Q: What does r2SCAN+rVV10 give for ordered ZrS₁.₅Se₀.₅ in P3m1, no. 156?
A: The hole eff. mass (directional harmonic avg.) is 0.338 m_0, the Voigt–Reuss–Hill shear modulus is 25.02 GPa, the Young's modulus (Voigt–Reuss–Hill average) is 61.15 GPa, the C11 is 135.9 GPa and the C12 is 27.77 GPa.

Task: estimate the MACE-MPA-0+D3(BJ) (machine-learned potential) result for ordered GaSe₀.₅S₀.₅ in P3m1, no. 156.
Answer: E_form -0.66 eV/atom

Task: estimate the DFT-r2SCAN result for stannite Cu₂HgSnSe₄ (+4.5% uniaxial strain parallel to [001]).
Answer: volume 24.9 Å³/atom
As measured, unstrained Cu2HgSnSe4 (I-42m) has a volume of 24.25 Å³/atom (diffraction).

Task: estimate the DFT-PBEsol result for ordered TiTa₀.₅Nb₀.₅Co₄ in R3m, no. 160.
Answer: density of states within about 0.4 eV of the Fermi energy 1.398 states/eV per atom

Q: What does DFT-PBEsol give for nickeline (NiAs)?
A: The volume is 13.9 Å³/atom.
Experimentally, it has a volume of 14.07 Å³/atom (diffraction).

Q: What does DFT-PBEsol give for ordered CdS₀.₅Se₀.₅ in P3m1, no. 156 (under biaxial strain of +1% in the (0001) plane)?
A: The hole eff. mass (directional harmonic avg.) is 0.215 m_0, the E_strained − E_unstrained is 1.448 meV per atom and the mean in-plane stress (negative in compression) is 0.875 GPa.

Q: What does DFT-r2SCAN give for HfO2 in C2/m (-1.6% biaxial strain in the (100) plane)?
A: The computed lowest direct band-gap energy E_dir is 5.814 eV.
In the lab, unstrained HfO2 (monoclinic, P21/c) shows a smallest direct gap of 5.61 eV (powder, 300 K, diffuse reflectance).

Q: What does PBE+D3(BJ) give for MoReS₃Se in P3m1, no. 156 (under biaxial strain of -1% in the (0001) plane)?
A: The strain component in the direction normal to (0001) is 0.854 %.

Q: What does DFT-PBE give for Sn₃PO₄F₃ in R3, no. 146 (under biaxial strain of +1% in the (0001) plane)?
A: The electron effective mass is 0.86 m_0.

Q: What does rSCAN give for a 2D sheet of AgBiPCl (isotropic in-plane strain of +1%)?
A: The E_strained − E_unstrained is 0.820 meV per atom and the average in-plane stress σ2D (+ tensile, − compressive) is 0.522 N/m.

Task: estimate the DFT-PBEsol result for ordered Mg₀.₅Zn₀.₅O in P4/mmm, no. 123 (-4.5% uniaxial strain parallel to [100]).
Answer: volume 9.4 Å³/atom

Q: What does DFT-PBEsol give for RuFe2Pd in P4/mmm (at 8 GPa) (remark: doubtful)?
A: The volume is 12.5 Å³/atom.

Q: What does DFT-PBE give for Na₂ZnSiO₄ in C222₁, no. 20 (remark: doubtful: it includes the strain energy of another functional's geometry)?
A: The E_form is -2.09 eV/atom.

Q: What does SevenNet-l3i5 (machine-learned potential) give for SnSrTi₂O₆ in P4mm, no. 99 (remark: doubtful: it relaxed to a cell whose proportions differ from the given one's by over 8%)?
A: The wavenumber of the lowest-lying optical phonon at the Brillouin zone centre (negative if imaginary) is -77.46 cm⁻¹.

Q: What does DFT-PBEsol give for CsNiCl3-type CsCdBr₃ (+1.8% shear, axes [11-20] and [1-100])?
A: The E_strained − E_unstrained is 0.299 meV per atom and the shear stress τ is 0.152 GPa.

Q: What does PET-OMAD-S (machine-learned potential) give for ScGeSbTe₄ in I-4m2, no. 119 (under biaxial strain of +0.75% in the (001) plane)?
A: The E_strained − E_unstrained is 1.359 meV per atom and the mean in-plane stress (negative in compression) is 0.974 GPa.

Q: What does DFT-PBEsol give for Sr₂RuNbO₆ in I4/m, no. 87 (-1.5% (001) biaxial strain, out-of-plane dimension fixed)?
A: The net magnetization is 0.10 μB per atom.

Task: estimate the PET-OMat-S (machine-learned potential) result for ordered Mg₀.₂Cd₀.₂Zn₀.₆Se in R3m, no. 160 (remark: without LO-TO splitting).
Answer: highest-frequency Γ mode without LO–TO splitting 306 cm⁻¹

Q: What does MACE-MPA-0 (machine-learned potential) give for MgSnCSe in R3m, no. 160 (-0.8% uniaxial strain parallel to [11-20]) (remark: without LO-TO splitting)?
A: The highest-frequency Γ mode without LO–TO splitting is 584 cm⁻¹.

Task: estimate the DFT-PBEsol result for MgCuZnO₃ in P3m1, no. 156 (in the unit cell of MgCdZnO₃).
Answer: net magnetization 0.12 μB per atom

Task: estimate the DFT-PBEsol result for Mg₂AgCd in Fm-3m, no. 225 (pressure: 8 GPa).
Answer: wavenumber of the lowest-lying optical phonon at the Brillouin zone centre (negative if imaginary) 102.4 cm⁻¹

Task: estimate the DFT-PBE result for rock-salt YSb in Fm-3m.
Answer: bulk modulus K 61 GPa
Measurements on it find a bulk modulus of 58 GPa (synchrotron powder X-ray diffraction under pressure).

Q: What does DFT-PBE give for fluorite-type PtAl₂ in Fm-3m, no. 225?
A: The density of states within about 0.2 eV of the Fermi energy is 0.399 states/eV per atom, the average Fermi velocity is 9.964 10⁵ m/s, the Voigt–Reuss–Hill shear modulus is 37.77 GPa, the Young's modulus (Voigt–Reuss–Hill average) is 103.0 GPa, the C11 is 169.3 GPa and the C12 is 103.3 GPa.

Q: What does DFT-r2SCAN give for TiSiO₄ in Cmmm, no. 65?
A: The electron effective mass is 0.92 m_0.